Simulation summary

With HSE06 hybrid DFT, we obtain for V2AlC MAX phase in P63/mmc (+3% uniaxial strain along [1-100]) a mean atomic volume of 12 A^3/atom. When unstrained LaNbO4 (C2/c) is measured, the volume is 13.85 Å³/atom (diffraction). Calculations on fergusonite LaNbO4 in C2/c (-1% biaxial strain in the (010) plane) with r2SCAN meta-GGA yield a mean atomic volume of 14 A^3/atom. Calculations on Mg5PdZn in P4/mmm with r2SCAN meta-GGA yield a mean atomic volume of 20 A^3/atom. Experiment gives LaPO4 (P21/c) a volume of 12.79 Å³/atom (diffraction). With HSE06 hybrid DFT, we obtain for LaPO4 in I41/a a mean atomic volume of 12 A^3/atom. As measured, SrAg5 (P6/mmm) has a volume of 21.47 Å³/atom (diffraction). Calculations on SrAg5 in F-43m with DFT (PBEsol) yield a mean atomic volume of 20 A^3/atom. Calculations on In2PTe in P4/mmm with DFT (PBEsol) yield a mean atomic volume of 25 A^3/atom. Calculations on ScInN2 in R-3m with DFT-LDA yield a mean atomic volume of 12 A^3/atom. Calculations on Ni3In in Pm-3m (uniaxial [001] strain of +1.2%) with r2SCAN meta-GGA yield a mean atomic volume of 13 A^3/atom. Calculations on Pt2Pd in Fmmm with EAM (force field) yield a mean atomic volume of 15 A^3/atom. Calculations on B2NP in R3m (ε_biax = +0.75% in the (0001) plane) with DFT (PBEsol) yield a mean atomic volume of 9 A^3/atom. Calculations on Sn5C2Ge3 in R3m (external pressure of 4 GPa) with r2SCAN meta-GGA yield a mean atomic volume of 22 A^3/atom. With PET-OMat-S+D3(BJ) (machine-learned potential), we obtain for Ba2IBr3 in P-4m2 a mean atomic volume of 40 A^3/atom. Calculations on Cs4Pt2S2TeSe in Cm with HSE06 hybrid DFT yield a mean atomic volume of 33 A^3/atom. Calculations on Cs4Li4PoTe3 in I4mm with PET-MAD-S 1.6 (machine-learned potential) yield a mean atomic volume of 36 A^3/atom. Calculations on Mg3CdCu2 in P4/mmm with r2SCAN meta-GGA yield a mean atomic volume of 17 A^3/atom. When Pt3Ag (Pm-3m) is measured, the volume is 14.83 Å³/atom (diffraction). With HISS, we obtain for Pt3Ag in P-6m2 a mean atomic volume of 16 A^3/atom. Calculations on Ti3TaZn2 in P-3m1 with WC yield a mean atomic volume of 16 A^3/atom. With DFT (PBEsol), we obtain for Sr2RuN2 in I4/mmm a mean atomic volume of 19 A^3/atom. With r2SCANh, we obtain for Be4Te3O in P-43m a mean atomic volume of 18 A^3/atom. With rVV10, we obtain for WMo2Se2Te4 in P3m1 (ε_biax = +1% in the (0001) plane) a mean atomic volume of 26 A^3/atom. With optB88-vdW, we obtain for LiPF6 in Fm-3m a mean atomic volume of 12 A^3/atom. When Li2SnSe3 (Cc) is measured, the volume is 25.08 Å³/atom (173 K, diffraction). Calculations on Li2SnSe3 in Imm2 with SevenNet-0 (machine-learned potential) yield a mean atomic volume of 26 A^3/atom. With HSE06 hybrid DFT, we obtain for CsLi2F3 in I4/mmm a mean atomic volume of 14 A^3/atom. Calculations on FeRu3Cu2Al6 in I4mm with HSE06 hybrid DFT yield a mean atomic volume of 13 A^3/atom. Calculations on BaSrAs2 in P-6m2 with r2SCAN meta-GGA yield a mean atomic volume of 34 A^3/atom. Calculations on Hg3Zn3S2Te4 in P3m1 with HSE06 hybrid DFT yield a mean atomic volume of 29 A^3/atom. Calculations on Ru4HfSi3 in Im-3m with PET-OMAD-S (machine-learned potential) yield a mean atomic volume of 13 A^3/atom. Calculations on TiMo2Nb3C3 in R3 with HSE12 yield a mean atomic volume of 13 A^3/atom. With rev-vdW-DF2, we obtain for TlTeS in P1 (ε_biax = +0.75% in the (001) plane) a mean atomic volume of 31 A^3/atom. With MACE-MPA-0 (machine-learned potential), we obtain for Pb2BiNbO6 in C2/m a mean atomic volume of 16 A^3/atom. With optB86b-vdW, we obtain for Na2MgGeSe4 in I-4 (external pressure of 1 GPa) (remark: doubtful: it relaxed to a cell whose proportions differ from the given one's by over 8%) a mean atomic volume of 26 A^3/atom. Calculations on K2ThCu2S4 in C2/m (ε_biax = +1% in the (100) plane) with DFT (PBEsol) yield a mean atomic volume of 23 A^3/atom.